hexagonal In<sub>2</sub>LiN<sub>2</sub> [P6<sub>3</sub>/mmc] by HSE06 hybrid DFT → calculated least direct gap 1.13 eV
monoclinic Cu<sub>2</sub>S [P2<sub>1</sub>] by HSE06 hybrid DFT → calculated least direct gap 1.46 eV; vs measured: Cu2S (monoclinic low chalcocite, P21/c): smallest direct gap = 1.47 eV (nanostructure, film, UV-visible reflectance)
monoclinic SnAlLiSiN<sub>4</sub> [P2<sub>1</sub>/c] by HSE06 hybrid DFT → calculated least direct gap 3.76 eV
monoclinic Ta<sub>4</sub>Tl<sub>2</sub>O<sub>11</sub> [C2/c] by HSE06 hybrid DFT → calculated least direct gap 3.38 eV, calculated band gap with spin-orbit coupling 3.11 eV, density 10.07 g/cm³, energy above competing phases 25 meV/atom
MgAu2O4 [C2/c] by HSE06 hybrid DFT → calculated least direct gap 2.80 eV, calculated band gap with spin-orbit coupling 2.71 eV
triclinic SnHf<sub>2</sub>O<sub>5</sub> [P-1] by HSE06 hybrid DFT → calculated least direct gap 3.04 eV
LiZn2GaO4 [Pmn21] by HSE06 hybrid DFT → calculated least direct gap 3.71 eV, calculated band gap with spin-orbit coupling 3.71 eV
triclinic Nb<sub>11</sub>LuO<sub>29</sub> [P1] by HSE06 hybrid DFT → calculated least direct gap 3.71 eV, calculated band gap with spin-orbit coupling 3.49 eV, density 4.79 g/cm³, energy above competing phases 16 meV/atom
monoclinic Be<sub>3</sub>ZnSe<sub>4</sub> [Cm], spin-paired calculation by r²SCANh → calculated least direct gap 3.59 eV, density 4.59 g/cm³
trigonal ZnMgO<sub>2</sub> [P3m1] by r2SCAN meta-GGA → calculated least direct gap 2.31 eV; vs measured: ZnMgO2 (alloy, P63mc): band gap = 4.5 eV (film)
4H-InN [P63mc] by HSE06 hybrid DFT → calculated least direct gap 0.60 eV, calculated band gap with spin-orbit coupling 0.59 eV; vs measured: InN (phase not stated): band gap = 0.7 eV (approximate, revised value); InN (wurtzite, P63mc): band gap = 0.7 eV (298 K, approximate)
tetragonal SrB<sub>2</sub>C<sub>2</sub> [I4/mcm] by r2SCAN meta-GGA → calculated least direct gap 0.46 eV
trigonal Ga<sub>3</sub>Sr<sub>3</sub>Ge<sub>2</sub>SbO<sub>14</sub> [P321] by r2SCAN meta-GGA → calculated least direct gap 3.97 eV
orthorhombic Sn<sub>3</sub>TiO<sub>8</sub> [Pmm2] by HSE06 hybrid DFT → calculated least direct gap 3.49 eV
trigonal Ba<sub>2</sub>SF<sub>2</sub> [P-3m1] by HSE06 hybrid DFT → calculated least direct gap 4.61 eV
K2Si4O9 [I-4] by HSE06 hybrid DFT → calculated least direct gap 5.81 eV
orthorhombic In<sub>2</sub>S<sub>3</sub> [Pbcn] by HSE06 hybrid DFT → calculated least direct gap 1.51 eV; vs measured: In2S3 (β, tetragonal, spinel type, I41/amd): smallest direct gap = 2.03 eV
monoclinic SnBaSeS [P2<sub>1</sub>/c] by HSE06 hybrid DFT → calculated least direct gap 2.19 eV, calculated band gap with spin-orbit coupling 2.09 eV
cubic Nb<sub>2</sub>Cu<sub>3</sub>K<sub>3</sub>O<sub>2</sub>Te<sub>6</sub> [I2<sub>1</sub>3] by HSE06 hybrid DFT → calculated least direct gap 2.04 eV, calculated band gap with spin-orbit coupling 1.94 eV
paraelectric NbLiO<sub>3</sub> by HSE06 hybrid DFT → calculated least direct gap 4.05 eV, calculated band gap with spin-orbit coupling 3.94 eV; vs measured: NbLiO3 (R3c): smallest direct gap = 3.9 eV (single crystal, 298 K, direct transition), optical gap = 3.8 eV (single crystal, onset of fundamental absorption, approximate)
rhombohedral Sr<sub>5</sub>Te<sub>2</sub>S<sub>3</sub> [R-3m] by HSE06 hybrid DFT → calculated least direct gap 2.91 eV, calculated band gap with spin-orbit coupling 1.92 eV
Ge2P2Se6 [R-3] by r²SCAN+rVV10 → calculated least direct gap 1.29 eV, calculated band gap with spin-orbit coupling 1.19 eV
Mn2TiO5 [Cmc21] by HSE06 hybrid DFT → calculated least direct gap 2.68 eV, density 4.36 g/cm³, energy above competing phases 45 meV/atom
LaInBiN [P63mc] by HSE06 hybrid DFT → calculated least direct gap 0.76 eV, calculated band gap with spin-orbit coupling 0.19 eV, density 7.59 g/cm³, energy above competing phases 61 meV/atom
tetragonal Y<sub>2</sub>CaS<sub>2</sub>F<sub>4</sub> [I4/mmm] by HSE06 hybrid DFT → calculated least direct gap 2.70 eV
orthorhombic InLi<sub>5</sub>O<sub>4</sub> [Pbca] by HSE06 hybrid DFT → calculated least direct gap 4.23 eV, density 3.48 g/cm³
full-Heusler TiRu<sub>2</sub>Si by HSE06 hybrid DFT → calculated least direct gap 1.25 eV, calculated band gap with spin-orbit coupling 0.70 eV; vs measured: band gap = 0.24 eV (polycrystal)
monoclinic Al<sub>8</sub>AsP<sub>7</sub> [P2/m] by r2SCAN meta-GGA → calculated least direct gap 1.58 eV
monoclinic AlBeAgSe<sub>3</sub> [P2<sub>1</sub>] by HSE06 hybrid DFT → calculated least direct gap 3.14 eV
AgZnBeAlTe4 [P222] by HSE06 hybrid DFT → calculated least direct gap 1.78 eV
orthorhombic AlMg<sub>2</sub>SrN<sub>3</sub> [Pnnm] by HSE06 hybrid DFT → calculated least direct gap 2.97 eV
tetragonal ZnNa<sub>2</sub>Si<sub>2</sub>P<sub>4</sub> [P-4m2] by HSE06 hybrid DFT → calculated least direct gap 1.02 eV